First-principles data

Q: What does PET-OMat-S+D3(BJ) (machine-learned potential) give for BaPbTi$_{2}$O$_{6}$ (No. 160)?
A: The V/N is 12.8 Å³ per atom.

Task: estimate the GGA-PBE result for GaAl4Sb5 (R3m).
Answer: V/N 30.2 Å³ per atom

Task: estimate the SevenNet-l3i5 (machine-learned potential) result for ordered Hf$_{0.5}$Zr$_{0.5}$C (No. 123).
Answer: V/N 12.9 Å³ per atom

Task: estimate the GGA-PBE result for IrRhNiAl$_{3}$ (No. 99).
Answer: V/N 13.1 Å³ per atom

Q: What does vdW-DF2 give for cubic BaTiO$_{3}$?
A: The V/N is 13.8 Å³ per atom.
As measured, it has a volume of 12.86 Å³/atom (diffraction).

Task: estimate the GGA-PBE result for Na$_{3}$SbO$_{4}$ (No. 13).
Answer: V/N 12.7 Å³ per atom
Experimentally, it has a volume of 12.21 Å³/atom (diffraction).

Task: estimate the PBE+U result for Ba3HfO5 (I4/mcm).
Answer: V/N 19.2 Å³ per atom

Task: estimate the PET-OMat-S (machine-learned potential) result for ZrLi (No. 129).
Answer: V/N 22.0 Å³ per atom

Task: estimate the PBE+D3(BJ) result for Sb$_{2}$SeTe$_{2}$ (No. 160).
Answer: V/N 29.5 Å³ per atom
As measured, Sb2SeTe2 (R-3m) has a volume of 30.32 Å³/atom (302 K, diffraction).

Task: estimate the DFT-LDA result for ordered HgSe$_{0.25}$S$_{0.25}$Te$_{0.5}$ (No. 6).
Answer: V/N 30.0 Å³ per atom

Task: estimate the GGA-PBE result for BaTaO3 (Pm-3m).
Answer: V/N 14.1 Å³ per atom

Q: What does GGA-PBE give for HfSnS$_{4}$ (No. 74)?
A: The V/N is 24.1 Å³ per atom.

Q: What does r²SCAN give for Hf$_{2}$Au$_{3}$In$_{3}$ (No. 115)?
A: The V/N is 19.8 Å³ per atom.

Task: estimate the PBE+D4 result for NaO$_{3}$Br (No. 198).
Answer: V/N 15.5 Å³ per atom
Measurements on NaO3Br (P213) find a volume of 15.09 Å³/atom (diffraction).

Q: What does GGA-PBE give for ordered W$_{0.5}$Mo$_{0.5}$Si$_{2}$ (No. 65)?
A: The V/N is 13.6 Å³ per atom.

Task: estimate the GGA-PBEsol result for L12 Fe$_{3}$Pt (No. 221).
Answer: V/N 12.6 Å³ per atom
Measurements on it find a volume of 12.97 Å³/atom (diffraction).

Task: estimate the GGA-PBEsol result for Al$_{3}$As$_{2}$PO$_{12}$ (No. 5).
Answer: V/N 13.6 Å³ per atom

Q: What does SevenNet-0 (machine-learned potential) give for ordered CuCl$_{0.5}$Br$_{0.5}$ (No. 26)?
A: The V/N is 21.4 Å³ per atom.

Task: estimate the DFT-LDA result for CsAlSO (Imma).
Answer: V/N 23.2 Å³ per atom

Q: What does GGA-PBEsol give for Ni$_{5}$Pd$_{3}$Si$_{2}$Ge$_{6}$ (No. 6)?
A: The V/N is 13.9 Å³ per atom.

Q: What does GGA-PBEsol give for Hf$_{3}$Ru$_{3}$BiP$_{2}$ (No. 174)?
A: The V/N is 16.3 Å³ per atom.

Q: What does GGA-PBEsol give for IrCoNiSi$_{6}$ (No. 156)?
A: The V/N is 13.5 Å³ per atom.

Q: What does MACE-MPA-0 (machine-learned potential) give for GeHfSn$_{2}$O$_{8}$ (No. 115)?
A: The V/N is 27.7 Å³ per atom.

Task: estimate the GGA-PBE result for ferroelectric LiTaO$_{3}$ (No. 161).
Answer: V/N 10.8 Å³ per atom
Experiment gives it a volume of 10.57 Å³/atom (293 K, diffraction).

Task: estimate the GGA-PBE result for Fe$_{2}$Ni$_{3}$ (No. 71).
Answer: V/N 11.2 Å³ per atom

Q: What does PET-OMat-S (machine-learned potential) give for Ag2NiSn (Pmn21)?
A: The V/N is 17.0 Å³ per atom.

Q: What does PET-OMAD-S (machine-learned potential) give for Si2GeC (P-4m2)?
A: The V/N is 15.0 Å³ per atom.

Q: What does GGA-PBEsol give for LiSe (No. 194)?
A: The V/N is 18.8 Å³ per atom.

Task: estimate the PET-OMAD-S+D3(BJ) (machine-learned potential) result for ordered W$_{0.5}$Mo$_{0.5}$SSe (No. 8).
Answer: V/N 17.6 Å³ per atom

Task: estimate the GGA-PBEsol result for Pd$_{2}$LiBi (No. 123).
Answer: V/N 17.1 Å³ per atom

Task: estimate the GGA-PBEsol result for ordered Sc$_{0.25}$Ga$_{0.5}$Al$_{0.25}$N (No. 10).
Answer: V/N 9.6 Å³ per atom

Q: What does AM05 give for rock-salt SrS?
A: The V/N is 26.9 Å³ per atom.
In the lab, it shows a volume of 27.14 Å³/atom (diffraction).